According to rVV10, C9H5N [P-1] (at 2 GPa) has an average volume per atom of 9.6 Å³ per atom. As measured, C9H5N (P-1) at ambient pressure has a volume of 11.57 Å³/atom (173 K, diffraction).
According to DFT (r2SCAN), H₄SrTi [#166] (at 2 GPa) has a minimum optical phonon frequency ω_min at the Γ point (imaginary modes negative) of 130.7 cm-1.